DFT results

LDA (VWN) run on tetragonal Ga2Pd (space group I4/mcm) finished: D(E) averaged from about 0.2 eV below to about 0.2 eV above E_F = 0.408 states/eV per atom
PBE run on tetragonal MnCdTe2 (space group P4/mmm) (remark: not the ground state) finished: D(E) averaged from about 0.2 eV below to about 0.2 eV above E_F = 0.297 states/eV per atom, Fermi velocity averaged over the Fermi surface = 5.624 10⁵ m/s, spin polarization near E_F = 49.05 %, largest single-site spin moment (m_max) = 4.297 μB, total-energy difference E − E_P-3m1 = 20.26 meV/atom
PBE run on LuLaTa2O8 (space group P2) finished: mean atomic volume = 13.3 Å3/atom
PBEsol run on T2-Al2MgC2 finished: average electron effective mass = 0.36 mₑ
LDA run on tetragonal NbOCl3 (space group P42/mnm), at 1.5 GPa finished: average electron effective mass = 0.94 mₑ
PET-MAD-S 1.6 (machine-learned potential) run on VW2MoSi8 (space group P2/m), -2% biaxial strain in the (010) plane finished: mean atomic volume = 12.6 Å3/atom
CHGNet 0.3.0 (machine-learned potential) run on WSSe, sheet, +0.8% biaxial strain in its plane finished: elastic strain energy = 1.542 meV/atom, mean normal membrane stress (tension positive) = 0.934 N/m
PBEsol run on monoclinic Ir3Mn3La2Ge4 (space group P2/m) finished: D(E) averaged from about 0.4 eV below to about 0.4 eV above E_F = 0.642 states/eV per atom, spin polarization near E_F = -44.29 %, largest single-site spin moment (m_max) = 2.483 μB
PBEsol run on orthorhombic TiSi2O6 (space group C222) finished: computed min. direct gap = 4.334 eV
PBE run on half-Heusler PdScSb, under biaxial strain of +2.25% in the (110) plane finished: frequency of the lowest Γ-point optical mode (negative values denote imaginary frequencies) = 148.9 1/cm
MACE-MPA-0 (machine-learned potential) run on tetragonal Ni9Fe2Mn (space group P4/mmm) finished: frequency of the lowest Γ-point optical mode (negative values denote imaginary frequencies) = 109.0 1/cm
PBEsol run on zincblende GaN (space group F-43m) finished: longitudinal sound speed in the polycrystalline material = 7.354 km s⁻¹, polycrystalline transverse sound velocity = 4.181 km s⁻¹, θ_D^el = 615.4 K; vs expt.: GaN (P63mc): longitudinal speed of sound = 7.8 km/s (from the single-crystal elastic constants), transverse speed of sound = 4.44 km/s (from the single-crystal elastic constants); GaN (wurtzite, P63mc): Debye temperature = 600 K